First-principles data

With r2SCAN, we obtain for rock-salt SnTe (space group Fm-3m) (remark: negative for an imaginary frequency, so the structure is unstable in this method) a zone-center TO phonon frequency of -62.7 1/cm. Experimentally, SnTe (Fm-3m) has a zone-centre TO phonon of 25.8 cm⁻¹ (rock salt, 4 K). With HSE06+D3, we obtain for InGaO$_3$ II a computed band gap E$_g$ of 3.46 eV. As measured, InGaO3 (β-Ga2O3 type, C2/m) has a band gap of 3.3 eV (approximate). With vdW-DF-cx, we obtain for In$_2$Te$_3$ (space group #44) an a-axis lattice constant of 4.362 Å, a unit cell dimension b of 13.089 Å and a unit cell dimension c of 6.166 Å. Calculations on Heusler Mn$_2$VGa with vdW-DF-cx yield a formation energy of -0.26 eV/atom. Calculations on TlInP2Se6 (space group P-1) with B3LYP (remark: it relaxed far from the starting structure) yield a computed direct gap E$_g$^dir of 2.69 eV. Calculations on hcp Er with r2SCAN0 (remark: 4f moments left out) yield a spin contribution to the Er magnetic moment of 0.42 μB. In experiments on it, the ordered moment is 9 μB (hcp, for Er, neutron diffraction). With MS2, we obtain for orthorhombic CsPbBr3 (space group Pnma) a formation energy of -1.34 eV/atom. With PBE+D3, we obtain for CoGa2O4 (space group Imma) (remark: D3 may have made this false) a V/N of 10.4 Å³/atom. With vdW-DF3-opt2, we obtain for L10 NbIr an isotropic modulus of rigidity of 111 GPa, an isotropic modulus of elasticity E of 293 GPa, a ν (polycrystalline) of 0.321, an elastic constant C$_{11}$ of 455 GPa, an elastic constant C$_{12}$ of 143 GPa and an elastic constant C$_{13}$ of 201 GPa. As measured, it has a Young's modulus of 268 GPa (L1_0). Calculations on skutterudite CoAs$_3$ with B3LYP yield a V/N of 18.0 Å³/atom. In experiments on CoAs3 (Im-3), the volume is 17.26 Å³/atom (diffraction). Calculations on Tm$_2$S$_3$ (space group #206) with PBE0 (remark: 4f levels left out) yield a computed band gap E$_g$ of 3.90 eV. Measurements on Tm2S3 (cubic) find a band gap of 2.43 eV. Calculations on ZnTe with r2SCAN+rVV10 yield a static k value of 10.3. When ZnTe (F-43m) is measured, the static permittivity is 10.1 (300 K). Calculations on bixbyite Lu$_2$O$_3$ with SCAN yield an isotropic modulus of rigidity of 75.5 GPa, an isotropic modulus of elasticity E of 197 GPa, a ν (polycrystalline) of 0.306, an elastic constant C$_{11}$ of 255 GPa, an elastic constant C$_{12}$ of 127 GPa and an elastic constant C$_{13}$ of 127 GPa. In the lab, it shows a shear modulus of 69.31 GPa (Mn2O3 type, polycrystal, 293 K, 96% dense, resonance), a Young's modulus of 180 GPa (cubic) and a Poisson's ratio of 0.287 (293 K). Calculations on mixed-valence perovskite CsAuBr3 with AM05 yield an a-axis lattice constant of 7.801 Å and a unit cell dimension c of 11.643 Å. In experiments on it, a = 7.759, c = 11.308 Å (tetragonal distorted perovskite, powder X-ray diffraction). With r2SCAN+rVV10, we obtain for HfGeO$_4$ (space group #88) a bulk modulus K of 244 GPa. As measured, HfGeO4 (I41/a) has a bulk modulus of 242 GPa (high-pressure angle-dispersive powder X-ray diffraction). With r2SCAN, we obtain for monoclinic CuO (space group C2/c) (remark: with HSE06's ε∞) a frequency of the highest optical mode at Γ with LO–TO splitting of 645 1/cm.